Simulation summary

Zn6S2SeTe3 (space group Cm) was studied in hybrid DFT (HSE06), where its calculated largest spacing between adjacent energy levels near the Fermi level equals 1.597 eV and its calculated HOMO-LUMO gap equals 1.597 eV.
Within DFT (PBEsol), Co substituting for Ag in AgBC$_{4}$N$_{4}$ (space group P$\bar{4}$3m) (1 in 4) (remark: doubtful: the run may have ended in a false, metastable or unconverged electronic or spin state) is found to have a calculated largest spacing between adjacent energy levels near the Fermi level of 1.869 eV and a calculated HOMO-LUMO gap of 0.000 eV.
Within hybrid DFT (HSE06), LiRh4GaO8 (space group F-43m) is found to have a calculated largest spacing between adjacent energy levels near the Fermi level of 2.679 eV and a calculated HOMO-LUMO gap of 2.679 eV.
Within SG4, La substituting for Lu (7-fold site) in TaLu$_{3}$O$_{7}$ (space group C222$_{1}$) (1 in 12) is found to have a calculated largest spacing between adjacent energy levels near the Fermi level of 3.354 eV and a calculated HOMO-LUMO gap of 3.354 eV.
Within TM, Hg substituting for Cu in SnCuScS$_{3}$ (space group P2$_{1}$/m) (1 in 6) is found to have a calculated largest spacing between adjacent energy levels near the Fermi level of 0.292 eV and a calculated HOMO-LUMO gap of 0.000 eV.
Within DSH, SrNa$_{2}$O$_{2}$ (space group P$\bar{3}$m1) is found to have a calculated largest spacing between adjacent energy levels near the Fermi level of 6.070 eV and a calculated HOMO-LUMO gap of 6.070 eV.
Cs$_{4}$Cl$_{3}$Br (space group Pm$\bar{3}$m) was studied in hybrid DFT (HSE06), where its calculated largest spacing between adjacent energy levels near the Fermi level equals 5.772 eV and its calculated HOMO-LUMO gap equals 5.772 eV.
As substituting for P in Cd$_{3}$PCl$_{3}$ (space group Pm) (1 in 4) was studied in hybrid DFT (HSE06), where its calculated largest spacing between adjacent energy levels near the Fermi level equals 2.026 eV and its calculated HOMO-LUMO gap equals 2.026 eV. In experiments on undoped Cd3PCl3 (phase not stated), the optical gap is 2.7 eV (UV-visible absorption).
Cl substituting for I in AcSrO$_{2}$I (space group I4mm) (20% Cl) was studied in RS-DDH, where its calculated largest spacing between adjacent energy levels near the Fermi level equals 4.863 eV and its calculated HOMO-LUMO gap equals 4.863 eV.
A neutral Be self-interstitial in BeSrSbH (space group P3m1) (72-atom cell) was studied in HSEsol (remark: doubtful: the k-mesh, or the interpolation on it, may be too coarse), where its calculated largest spacing between adjacent energy levels near the Fermi level equals 1.489 eV, its total magnetization of the cell equals 2 Bohr magnetons and its max. atomic spin moment m$_{s}$ equals 0.137 Bohr magnetons.
Ga2Al3N4P (space group I-4m2) was studied in B3PW91, where its calculated largest spacing between adjacent energy levels near the Fermi level equals 1.211 eV and its calculated HOMO-LUMO gap equals 1.211 eV.
A neutral Y vacancy defect (site 2 of 2) in Sc$_{4}$Y$_{3}$N$_{7}$ (space group Immm) (28-atom cell) was studied in DD-r²SCANH (remark: doubtful: the moment doesn't fit the electron count, so bands are partly filled on this k-mesh), where its calculated largest spacing between adjacent energy levels near the Fermi level equals 0.574 eV, its calculated HOMO-LUMO gap equals 0.000 eV, its total magnetization of the cell equals 2.25 Bohr magnetons and its max. atomic spin moment m$_{s}$ equals 0.564 Bohr magnetons.
P substituting for O (site 2 of 8) in Na3HS2O8 (space group P21/c) (1 in 32) was studied in DFT (r2SCAN) (remark: doubtful), where its calculated largest spacing between adjacent energy levels near the Fermi level equals 2.569 eV.
P substituting for O (next to 1 Ga and 2 Ge) in alpha-Ga$_{4}$GeO$_{8}$ (1 in 24) was studied in hybrid DFT (HSE06), where its calculated largest spacing between adjacent energy levels near the Fermi level equals 2.020 eV, its calculated HOMO-LUMO gap equals 2.020 eV, its total magnetization of the cell equals 1 Bohr magnetons and its max. atomic spin moment m$_{s}$ equals 0.450 Bohr magnetons.
Y substituting for Th in FeThH$_{6}$ (space group R$\bar{3}$m) (1 in 4) was studied in TASK, where its calculated largest spacing between adjacent energy levels near the Fermi level equals 1.252 eV and its calculated HOMO-LUMO gap equals 0.000 eV.
Within hybrid DFT (HSE06), P substituting for Se in In$_{2}$ZnSe$_{4}$ (space group P$\bar{4}$2m) (1 in 16) is found to have a calculated largest spacing between adjacent energy levels near the Fermi level of 1.440 eV, a calculated HOMO-LUMO gap of 1.440 eV, a total magnetization of the cell of 1 Bohr magnetons and a max. atomic spin moment m$_{s}$ of 0.367 Bohr magnetons. When undoped In2ZnSe4 (phase not stated) is measured, the band gap is 1.82 eV (single crystal, photoelectric measurements).
CsP$_{2}$H$_{3}$O$_{6}$ (space group P$\bar{1}$) was studied in DFT (PBEsol), where its calculated largest spacing between adjacent energy levels near the Fermi level equals 5.848 eV and its calculated HOMO-LUMO gap equals 5.848 eV.
Within DFT (r2SCAN), neutral Sr on the Y site (6-fold site) in Y$_{4}$CaSrS$_{8}$ (space group R3m) (28-atom cell) is found to have a calculated largest spacing between adjacent energy levels near the Fermi level of 2.844 eV and a calculated HOMO-LUMO gap of 0.000 eV.
monoclinic TaBiBa$_{2}$O$_{6}$ was studied in DFT (r2SCAN), where its calculated largest spacing between adjacent energy levels near the Fermi level equals 2.841 eV and its calculated HOMO-LUMO gap equals 2.841 eV. Measurements on TaBiBa2O6 (R-3) find a band gap of 3.2 eV (film, 40 nm, optical absorption).
Sc substituting for Cu in CuSiO$_{3}$ (space group Pmma) (12.5% Sc) was studied in mBEEF (remark: not the ground state), where its calculated largest spacing between adjacent energy levels near the Fermi level equals 1.488 eV and its calculated HOMO-LUMO gap equals 0.000 eV. Experimentally, undoped CuSiO3 (dehydrated dioptase, R-3) has a band gap of 3.52 eV (powder, 300 K, UV-VIS reflectance).
Co substituting for Sn in rutile SnO2 (space group P42/mnm) (1 in 8) was studied in DD-r²SCANH, where its calculated largest spacing between adjacent energy levels near the Fermi level equals 2.176 eV, its calculated HOMO-LUMO gap equals 2.176 eV, its total magnetization of the cell equals 1 Bohr magnetons and its max. atomic spin moment m$_{s}$ equals 1.244 Bohr magnetons. Experiment gives SnO2 (P42/mnm) a band gap of 3.7 eV (n-type).
Ge substituting for Bi in BiLaO$_{2}$Te (space group I4mm) (1 in 5) was studied in B3PW91, where its calculated largest spacing between adjacent energy levels near the Fermi level equals 1.746 eV and its calculated HOMO-LUMO gap equals 0.000 eV.
Cs3CoH6 (space group Fm-3m) was studied in DFT (r2SCAN), where its calculated largest spacing between adjacent energy levels near the Fermi level equals 2.136 eV and its calculated HOMO-LUMO gap equals 2.136 eV.
Within DD-RSH-CAM, Cd substituting for Ta in trirutile Ta$_{2}$NiO$_{6}$ (1 in 8) is found to have a calculated largest spacing between adjacent energy levels near the Fermi level of 2.390 eV, a calculated HOMO-LUMO gap of 1.485 eV, a total magnetization of the cell of 5 Bohr magnetons and a max. atomic spin moment m$_{s}$ of 1.833 Bohr magnetons.
A 2D slab of ReSeTe was studied in HSE12s+SOC, where its calculated largest spacing between adjacent energy levels near the Fermi level equals 1.509 eV and its calculated HOMO-LUMO gap equals 1.509 eV.
Within DD-RSH-CAM, Mg substituting for Ca in K2NiF4-type Ca$_{2}$SiO$_{4}$ (space group I4/mmm) (1 in 10) is found to have a calculated largest spacing between adjacent energy levels near the Fermi level of 8.119 eV and a calculated HOMO-LUMO gap of 8.119 eV.
Cd substituting for Ga in β-GaAgO$_{2}$ (1 in 8) was studied in hybrid DFT (HSE06), where its calculated largest spacing between adjacent energy levels near the Fermi level equals 1.010 eV, its calculated HOMO-LUMO gap equals 0.000 eV, its total magnetization of the cell equals 1 Bohr magnetons and its max. atomic spin moment m$_{s}$ equals 0.235 Bohr magnetons. Experimentally, undoped GaAgO2 (Pna21) has a band gap of 2.19 eV (powder).
3R-InCuO$_{2}$ was studied in WC, where its calculated largest spacing between adjacent energy levels near the Fermi level equals 0.319 eV and its calculated HOMO-LUMO gap equals 0.319 eV.
Within DSH, a neutral Zr vacancy defect in ZrHfS$_{4}$ (space group C2/c) (36-atom cell) (remark: doubtful: the moment doesn't fit the electron count, so bands are partly filled on this k-mesh) is found to have a calculated largest spacing between adjacent energy levels near the Fermi level of 1.123 eV, a calculated HOMO-LUMO gap of 0.000 eV, a total magnetization of the cell of 0.750 Bohr magnetons and a max. atomic spin moment m$_{s}$ of 0.359 Bohr magnetons.
GeS2 (space group Fdd2) was studied in hybrid DFT (HSE06), where its calculated largest spacing between adjacent energy levels near the Fermi level equals 3.540 eV and its calculated HOMO-LUMO gap equals 3.540 eV. When GeS2 (phase not stated) is measured, the band gap is 3.4 eV.
Within HSE12s, a neutral Se self-interstitial in MnSe$_{2}$O$_{5}$ (space group C2/c) (32-atom cell) is found to have a calculated largest spacing between adjacent energy levels near the Fermi level of 3.147 eV, a calculated HOMO-LUMO gap of 3.147 eV, a total magnetization of the cell of 20 Bohr magnetons and a max. atomic spin moment m$_{s}$ of 4.512 Bohr magnetons.
Mg substituting for Na in TlNaO$_{2}$ (space group I4$_{1}$/amd) (1 in 8) was studied in DFT (r2SCAN), where its calculated largest spacing between adjacent energy levels near the Fermi level equals 0.565 eV and its calculated HOMO-LUMO gap equals 0.000 eV.